crystal; symmetry; case; measured; functional; remark; result
VNi14Si; P4/mmm; neutral Ni vacancy (site 2 of 5), 32-atom cell, from the pure elements; -; r²SCAN; doubtful; formation energy 1.15 eV
Ru4CuAl5; -; (110) film, about 9 Å thick ({310} on the underlying cubic axes); -; HSE12s; -; density of states within about 0.2 eV of the Fermi level 0.322 states/eV per atom
Ta4Mn; I4/m; (110) facet, t_film = 15.3 Å; -; PBEsol; -; density of states within about 0.2 eV of the Fermi level 0.880 states/eV per atom
Sc8P2TeSeS4; C2/m; -; -; r²SCAN; -; formation energy -1.85 eV per atom
YZn2Ga2; P4/nmm; (100) facet, t_film = 8.1 Å; -; HSE12s; -; theoretical band gap 0.00 eV
La2AgP2O; C2/m; (110) surface, 12.1 Å film; -; LDA; -; ionization potential 3.35 eV
NaSr2Ta3O9; P-3m1; neutral Na antisite on the Ta site (Na_Ta) (site 2 of 2), 30-atom cell, chemical potentials of the pure elements; -; LDA; doubtful: it includes the strain energy of another functional's geometry; formation energy 1.42 eV
CuAlTe2; Pm; -; -; HSE06+D3; doubtful; volume 26.5 Å³ per atom
CaZn2Ga3; P6/mmm; -; -; PBEsol; -; density of states within about 0.4 eV of the Fermi level 0.343 states/eV per atom
HfSn2GeO8; Immm; neutral Ge-on-Sn antisite, 24-atom cell; -; r²SCAN; -; median energy of the optical transitions 9.358 eV
InGa3Te2S2; Pm; -; -; r²SCAN; -; mean electron effective mass 0.20 electron masses
CaIr2GaSi; -; (100)-cut slab, film thickness ~8 Å, plane indexed on the ordered lattice, Sr replacing the outermost Ca atoms; -; PBEsol; doubtful; density of states within about 0.2 eV of the Fermi level 0.440 states/eV per atom
Mg4ZnGa; P4/mmm; (110) facet, t_film = 11.5 Å; -; vdW-DF-C09; -; work function 3.39 eV
Ba3InSe4Cl; I4/mcm; neutral In vacancy (V_In), 36-atom cell, chemical potentials of the pure elements; -; r2SCAN+D4; doubtful: it includes the strain energy of another functional's geometry; formation energy 4.03 eV
LaSc3Al4O12; Im-3m; -; -; HSE06; doubtful: it includes the strain energy of another functional's geometry; energy of mixing from LaAlO3 and ScAlO3 in the Pm-3m structure 10.99 meV/atom
Nb2Au; Fmmm; -; -; PET-OMat-S (machine-learned potential); -; "shear modulus (Hill average) 46.06 GPa; Young's modulus (Hill average) 126.3 GPa; Poisson's ratio (Hill average) 0.371; longitudinal speed of sound in a polycrystal 4.359 km/s; transverse speed of sound in a polycrystal 1.975 km/s; elastic Debye temperature 253.2 K"
InGaAl2N4; I-42m; Sn-for-Al substitution (Sn_Al), sublattice concentration 1/8; -; AM05; -; "theoretical widest gap near the Fermi level 1.518 eV; theoretical gap between filled and empty levels 0.000 eV"
LaRuNAs; P4/nmm; neutral N vacancy (V_N), 32-atom cell, chemical potentials of the pure elements; -; HSE06; doubtful: it includes the strain energy of another functional's geometry; formation energy 1.10 eV
GaBPAs; R3m; Si substituting for Ga, under -1.2% of biaxial strain in the (0001) plane (on the ordered crystal's own axes), 1 in 7; -; BEEF-vdW; -; "theoretical widest gap near the Fermi level 0.521 eV; theoretical gap between filled and empty levels 0.000 eV"
AgCrO3F; C2/m; -; -; r2SCAN+rVV10; -; volume 13.7 Å³ per atom
Pt3Al; P4/mbm; Na substituting for Pt (site 3 of 3), 4.17% Na; -; r²SCAN; -; "lattice constant a 5.471 Å; lattice constant c 7.926 Å; change in volume per atom 0.542 %"
YNiP2; I-4m2; (100) facet, t_film = 7.5 Å; -; HSE06; -; density of states within about 0.2 eV of the Fermi level 0.400 states/eV per atom
BaPdZnAl; R3m; -; -; LDA; -; theoretical band gap 0.00 eV
RuTlTeO6; P312; (11-20) surface, 10.5 Å film; -; PBEsol; -; largest spin moment on one atom 0.000 μB
Ba3SrFe2O9; P-3m1; -; -; r2SCAN+rVV10; not the ground state; largest spin moment on one atom 2.425 μB
BiInSe3; Pnma; (010) facet, t_film = 6.1 Å; BiInSe3 (alloy, R-3m): band gap = 0.85 eV (film, optical); BLYP; -; theoretical band gap 1.52 eV
Pd20Te7; R-3; Cd substituting for Pd (site 3 of 4), 1 in 20; -; vdW-DF-cx; -; density of states within about 0.4 eV of the Fermi level 0.445 states/eV per atom
Pt2Pd4In; C2/m; -; -; PBEsol; -; bulk modulus 208 GPa
ordered MoSe0.5S1.5; Pm; 2D sheet, 1-layer-thick film; -; HSE06+D3; -; "mean distance to the nearest neighbour 2.401 Å; height between the outermost atoms 3.251 Å; lattice constant a 3.168 Å; lattice constant b 5.484 Å"
CoPTe; P213; (001) surface, 5.8 Å film; -; PBEsol; -; ionization potential 4.67 eV
TaNbSi; Fmmm; -; -; r²SCAN; -; formation energy -0.62 eV per atom
KLaSSe; R3m; (11-20) surface, 10.8 Å film; -; LDA; -; electron affinity 2.64 eV